DFT results

PET-MAD-S 1.6 (machine-learned potential) gives trigonal InAlAsSb [P3m1] a volume of 28.6 Å³ per atom.
r2SCAN meta-GGA gives monoclinic Zr2N2O [C2/m] an energy of formation of -2.35 eV per atom.
MACE-MPA-0 (machine-learned potential) gives SnGe3Te4 [C2/m] a shear modulus (Hill average) of 27.46 GPa, a Young's modulus (Hill average) of 68.39 GPa, a Poisson's ratio (Hill average) of 0.245, a longitudinal speed of sound in a polycrystal of 3.625 km/s, a transverse speed of sound in a polycrystal of 2.106 km/s and an elastic Debye temperature of 228.0 K. Experiment gives Ge0.75Sn0.25Te (alloy, R3m) a longitudinal speed of sound of 3 km/s (resonant ultrasound spectroscopy) and a transverse speed of sound of 1.6 km/s (resonant ultrasound spectroscopy). Experiment gives SnGe3Te4 (alloy, R3m) a shear modulus of 16.5 GPa (resonant ultrasound spectroscopy at room temperature), a Young's modulus of 42.9 GPa (resonant ultrasound spectroscopy at room temperature) and a Poisson's ratio of 0.29 (resonant ultrasound spectroscopy at room temperature).
PET-OMAD-S (machine-learned potential) gives rhombohedral Li4NCl [R-3m] (biaxial ε∥ = -3%, (0001) plane) an energy relative to the unstrained cell of 8.280 meV/atom and a mean in-plane stress, positive in tension of -3.746 GPa.
r2SCAN meta-GGA gives Sc5N4P [R-3m] (+4.5% biaxial strain in the (11-20) plane) a calculated band gap of 0.00 eV.
DFT (PBEsol) gives tetragonal IrCu3 [I4/mmm] a resistivity times mean free path, ρλ (in the basal plane) of 10.42 10⁻¹⁶ Ω m² and a resistivity times mean free path, ρλ (along c) of 21.00 10⁻¹⁶ Ω m².
PBE+U gives hexagonal EuRh2Ga [P63/mmc] a lattice constant a of 5.658 Å and a lattice constant c of 16.03 Å.
DFT (PBE) predicts that a 2D sheet of WPI has a lattice constant a of 3.443 Å, a mean distance to the nearest neighbour of 2.574 Å, a height between the outermost atoms of 3.465 Å, a shortest distance from W to its first shell of neighbours of 2.423 Å and a longest distance from W to its first shell of neighbours of 2.423 Å.